Computed values

According to r2SCAN meta-GGA, argentic fluoride (Cmce) has a bulk modulus B of 53 GPa.

As measured, Mn2O3 (Ia-3) has a bulk modulus of 169.1 GPa (powder, synchrotron X-ray diffraction in a diamond anvil cell). According to r²SCAN+U, manganic oxide (C2/c) has a bulk modulus B of 171 GPa.